We ran SevenNet-0 (machine-learned potential) on Ti3ZrN4 (P-6m2) and found that its average volume per atom is 10 Å3/atom.

Experiment gives CaS (Fm-3m) a smallest direct gap of 5.3 eV. We ran HSE06@PBE on oldhamite (calcium sulfide) and found that its calculated direct gap E_g,dir is 4.417 eV.

In experiments on CaF2 (fluorite, Fm-3m) at ambient pressure, the highest zone-centre phonon is 320 cm⁻¹ (Raman spectroscopy). When CaF₂ (calcium fluoride) (Fm3̄m) (at p = 10 GPa) is calculated with PBEsol (remark: without LO-TO splitting), the ω_max(Γ) is 372 cm⁻¹.

We ran PBEsol on ordered Sc₀.₅In₀.₅N (R3m) (biaxially strained by -0.8% in the (0001) plane) and found that its polycrystalline transverse sound velocity is 2.909 km/s and its elastic Debye temperature θ_D is 398.5 K.